Calculated properties

## C15 NbCr2 [Fd-3m]
vdW-DF-cx results
a: 6.878 angstrom
expt.: a = 6.99 Å (MgCu2 type)

## TmAu3 [Pmmn]
B3LYP results
atomic volume: 20.5 Å3/atom
expt.: volume 18.83 Å³/atom (diffraction)

## Cs2MgGe3Se8 [P2_12_12_1], geometry from r2SCAN plus rVV10 nonlocal correlation
HSE06 with spin-orbit coupling results
calculated band gap: 2.44 eV
expt.: band gap 2.04 eV (orthorhombic)

## C11b molybdenum disilicide
optB88-vdW results
elastic modulus C33: 464 GPa
elastic modulus C44: 181 GPa
elastic modulus C66: 178 GPa
expt.: C33 514.5 GPa, C44 204.2 GPa, C66 200 GPa (C11b, single crystal, 0 K values)

## CsGdZnTe3 [Cmcm]
PBE results
calculated min. direct gap: 0.90 eV
expt.: band gap 2.12 eV (orthorhombic, approximate)

## scheelite-type barium molybdate
rev-vdW-DF2 results
calculated min. direct gap: 3.99 eV
expt.: optical gap 4.47 eV (scheelite, powder, ball-milled 30 min at 850 rpm, crystallite size 27 nm, UV-Vis absorption)

## zinc selenide (ZnSe)
LAK results
incompressibility: 62 GPa
expt.: bulk modulus 62.4 GPa (zincblende)

## beta-HfB2O5
PBEsol results
polycrystalline shear modulus G: 142 GPa
orientation-averaged Young's modulus: 353 GPa
ν (polycrystalline): 0.246
elastic modulus C11: 402 GPa
elastic modulus C12: 144 GPa
elastic modulus C13: 108 GPa

## Sc5Ge3 [P6_3/mcm]
r²SCAN results
crystal cohesive energy: 4.89 eV per atom

## rock-salt potassium bromide
optB88-vdW results
elastic modulus C33: 43.3 GPa
elastic modulus C44: 4.9 GPa
elastic modulus C66: 4.9 GPa
expt.: C44 5.07 GPa (NaCl structure, single crystal, 298 K, adiabatic, ultrasonic)

## Ga2SnGeS6 [Fdd2]
revPBE+D3 results
remark: D3 may have made this false; it relaxed far from the starting structure
a: 7.163 angstrom
cell parameter along the b axis: 44.973 angstrom
c-axis lattice parameter: 11.434 angstrom
expt.: a = 7.229, b = 45.366, c = 11.607 Å (298 K, diffraction, on the paper's own axes)

## Bi2CdS4 [C2/m]
BLYP results
a: 13.731 angstrom
cell parameter along the b axis: 4.135 angstrom
c-axis lattice parameter: 15.733 angstrom
β angle: 116.06 degrees
expt.: a = 13.12, b = 3.986, c = 14.623 Å (single crystal, 296.2 K, single-crystal X-ray diffraction, on the paper's own axes)

## rock-salt lithium chloride
vdW-DF2 results
TO phonon frequency at Γ: 145 cm⁻¹
expt.: zone-centre TO phonon 191 cm⁻¹ (table mostly at 300 K)

## sodium bromate (NaBrO3) [P2_13]
SCAN results
elastic modulus C33: 69.6 GPa
elastic modulus C44: 18.9 GPa
elastic modulus C66: 18.9 GPa
expt.: C44 15.1 GPa (298 K, ultrasonic pulse superposition)

## LiBaB9O15 [R-3c]
r²SCAN results
atomic volume: 11.6 Å3/atom
expt.: volume 11.43 Å³/atom (diffraction)

## Bi2Mo3O12 [P21/c]
vdW-DF3-opt2 results
a: 7.726 angstrom
cell parameter along the b axis: 11.416 angstrom
c-axis lattice parameter: 11.878 angstrom
β angle: 114.93 degrees

## rhodium triarsenide (RhAs3) [Im-3]
AM05 results
polycrystalline shear modulus G: 79.0 GPa
orientation-averaged Young's modulus: 197 GPa
ν (polycrystalline): 0.249
elastic modulus C11: 245 GPa
elastic modulus C12: 73.7 GPa
elastic modulus C13: 73.7 GPa

## NaCl-type thorium mononitride
optB88-vdW results
ΔHf: -1.77 eV per atom
expt.: formation enthalpy -93.5 kcal/mol, or -2.03 eV/atom (single crystal, 298 K)

## dicalcium cuprate (Ca2CuO3) [Immm]
revPBE, Reuss's bound, as under hydrostatic pressure results
incompressibility: 98 GPa

## gadolinium hexaboride (GdB6) [Pm-3m], using the r²SCAN-relaxed structure
mBJ results
calculated band gap: 0.00 eV

## zincochromite (zinc chromite)
r²SCAN+U results
remark: without LO-TO splitting
ω_max(Γ): 687 cm⁻¹
expt.: highest zone-centre phonon 688 cm⁻¹ (cubic spinel, single crystal, 300 K, Raman scattering)

## RbPSe6 [Pca2_1]
PBE+D3 results
a: 11.835 angstrom
cell parameter along the b axis: 6.761 angstrom
c-axis lattice parameter: 11.187 angstrom
expt.: a = 11.776, b = 6.858, c = 11.46 Å (293 K, diffraction, on the paper's own axes)

## farringtonite Mg3(PO4)2 [P21/c]
r²SCAN0 results
calculated min. direct gap: 8.35 eV

## NaLuS2 [R-3m], on the r2SCAN structure
G0W0@PBE results
calculated min. direct gap: 4.77 eV

## Na2Ti3O7 [P21/m]
HSE06+D3 results
remark: the highest of several in any direction
LO phonon frequency at Γ: 1007 cm⁻¹

## CsCl-type thallium chloride
LAK results
incompressibility: 28 GPa
expt.: bulk modulus 24 GPa (adiabatic)

## Na2SrGeS4 [R3c]
r²SCAN+D4 results
ΔHf: -1.39 eV per atom

## half-Heusler HfPtSn
r²SCAN results
atomic volume: 21.2 Å3/atom
expt.: volume 20.94 Å³/atom (diffraction)

## B2 PdIn
r²SCAN+rVV10 results
atomic volume: 17.2 Å3/atom

## calcite-type zinc carbonate
PBE results
elastic modulus C33: 141 GPa
elastic modulus C44: 34.7 GPa
elastic modulus C66: 58.9 GPa

## CsCl-type TlI [Pm-3m]
PBEsol results
a: 4.136 angstrom
expt.: a = 4.211 Å (high-temperature cubic, powder, 293 K, metastable at room temperature, X-ray diffraction)

## gold (Au)
RPBE results
polycrystalline shear modulus G: 16.0 GPa
orientation-averaged Young's modulus: 46.0 GPa
ν (polycrystalline): 0.437
elastic modulus C11: 134 GPa
elastic modulus C12: 114 GPa
elastic modulus C13: 114 GPa
expt.: shear modulus 28 GPa (hard), Young's modulus 79 GPa (fcc), Poisson's ratio 0.44 (annealed), C11 192.44 GPa (single crystal, 296.5 K), C12 162.98 GPa (single crystal, 296.5 K)